Simulation summary

When SnGe2As3 (space group C2/m) is calculated with r²SCAN+rVV10, the incompressibility is 33 GPa.
When a (112)-oriented surface of NdSe2 (space group P2_1/c) is calculated with r²SCAN+rVV10, the surface energy is 0.76 J/m^2.
When SrBiSbO6 (space group P312) is calculated with r²SCAN, the shear elastic modulus is 43 GPa and the modulus of elasticity in tension is 112 GPa.
When a (001)-oriented surface of BaMg2S3 (space group Immm) is calculated with r²SCAN+rVV10, the surface energy is 0.70 J/m^2.
When Hf2Te (space group C2/m) is calculated with r²SCAN+rVV10, the surface energy γ of the lowest-energy face in its most stable termination is 0.73 J/m^2 and the work function ϕ of the energetically favoured termination of the easiest-to-form crystal face is 3.94 eV.
When CaNi3RhC (space group P6/mmm) is calculated with r²SCAN+rVV10, the incompressibility is 169 GPa.
When InPb3Bi (space group P2_1/m) is calculated with r²SCAN, the r2SCAN electron-phonon resistivity at 300 K in the lowest-resistivity direction is 72.67 μΩ·cm, the resistivity ratio of the least conductive to the most conductive direction at the r2SCAN level is 1.22, the electrical resistivity due to phonon scattering at 77 K, calculated with Ziman's formula and the r2SCAN functional is 19.77 μΩ·cm, the phonon-limited (1/ρ)(dρ/dT) at T = 300 K from r2SCAN is 0.335 % per K, the Drude momentum relaxation time at T = 300 K calculated with r²SCAN is 2.0 fs and the intraband plasma energy at the r2SCAN level is 5.54 eV.
We ran r²SCAN on interstitial O in NiGe64 (space group R-3m) (remark: with the framework broken) and found that its interstitial oxygen binding energy is 1.62 eV.
When PbBi8Ge5O24 (space group I-4) is calculated with r²SCAN, the atomic volume is 15.9 A^3/atom.
When a (31-1)-oriented surface of Tm2Mo2C3 (space group C2/m) is calculated with PET-MAD, on structures that it relaxed and DFT didn't (remark: on (31−1), with the saddle 1.69 eV below the gas), the activation energy for dissociative chemisorption of CO(g) (ML potential energies and geometries) is 0.00 eV.
When a (100)-oriented surface of ordered In0.5Al0.5N (space group Pna2_1) is calculated with DD-RSH-CAM, as a correction to r²SCAN, the DD-RSH-CAM ionization potential is 6.56 eV and the DD-RSH-CAM electron affinity is 3.32 eV.
We ran the study of doping limits (r²SCAN, against HSE06's band edges) on PbHo2Te4 (space group P2/m) and found that its n-type doping limit below the CBM is 0.635 eV and its E_F − E_V at the p-type doping limit is 0.43 eV.
When ErCoSn (space group Pnma) is calculated with r²SCAN, from the Fermi surface, the mean plasma energy ħω_p is 1.53 eV.
When half-Heusler HoNiBi is calculated with r²SCANh (remark: 4f moments left out), the net magnetization is 0.00 μB per atom.
We ran r²SCAN on MgGa2GeN4 (space group I-42m) and found that its elongation of the Wulff shape is 1.004, its equilibrium crystal shape (ECS) flatness is 1, its percentage of total facet area from the dominant form in the equilibrium morphology is 63 %, its weighted surface energy of the Wulff shape is 2.02 J/m^2, its formation energy of a 5 nm nanoparticle is -0.478 eV atom⁻¹ and its sphericity of the Wulff shape is 0.91.
We ran RPBE on a (001)-oriented surface of Pd4GeSb (space group Pnma) and found that its surface energy is 0.69 J/m^2.
When Zr4CN (space group C2/m) is calculated with r²SCAN (remark: 64% if the elements aren't told apart), the percentage of total facet area from the dominant form in the equilibrium morphology is 45 %.
We ran r²SCAN on a (010)-oriented surface of LaSbO4 (space group C2/c) and found that its surface energy is 0.81 J/m^2.
We ran r²SCANh on Sn16O31Te (space group Fmm2) (no spin) and found that its atomic volume is 12.5 A^3/atom.
We ran HSE06 on Sr3CdO4 (space group Pm-3m) and found that its computed E_g^dir is 2.13 eV.
When a (113)-oriented surface of YRuIn5 (space group P4/mmm) is calculated with r²SCAN, the vacuum work function is 4.05 eV.
We ran r²SCAN on the (110) surface of Ba8MgZn15O24 (space group Fmm2) and found that its surface energy is 1.07 J/m^2.
When TaRuSi (space group Ima2) is calculated with r²SCAN+rVV10, the density is 11.90 g/cm³, the E_hull (compound itself excluded from the hull) is 27 meV atom⁻¹, the cohesion energy is 7.30 eV atom⁻¹ and the D(E_F) is 0.58 per eV per atom.
We ran r²SCAN on MnFe5Al4 (space group Pmmm) and found that its ΔE_f is -0.17 eV atom⁻¹.
We ran HSE06 on CuAu2SbO4 (space group P1) and found that its computed bandgap energy is 0.57 eV.
We ran r²SCAN+rVV10 on the (01-2) surface of Ga2TeS5 (space group P1) and found that its surface energy is 0.42 J/m^2.
When a (023)-oriented surface of Ti3O5 (space group Cmcm) is calculated with r²SCAN, the vacuum work function is 3.37 eV.
When ThSbTe (space group P4/nmm) is calculated with r²SCAN+rVV10, the shear elastic modulus is 36 GPa and the modulus of elasticity in tension is 94 GPa.
We ran r²SCAN on quaternary Heusler MnCoNiSn (space group F-43m) and found that its maximum local magnetic moment is 3.79 μB, its saturation magnetization is 1.26 T, its absolute value of the spin polarization at E_F is 40 % and its energy of the lowest non-ferromagnetic order relative to the ferromagnetic state is 103 meV per magnetic atom. Measurements on MnCoNiSn (F-43m) find a saturation moment per atom of 1.2 μB (5 K, magnetisation isotherm to 50 kOe).
We ran r²SCAN on CaHfIr2 (space group P4/mmm) and found that its atomic volume is 18.5 A^3/atom.
When orthorhombic perovskite NaZnF3 is calculated with r²SCAN+rVV10, the electron effective mass m* is 0.50 m₀.
We ran r²SCAN+rVV10 on a neutral vacant tellurium site (VTe) in AgCuHgSnTe4 (space group I-4) (Te-rich) and found that its formation energy is 1.55 eV.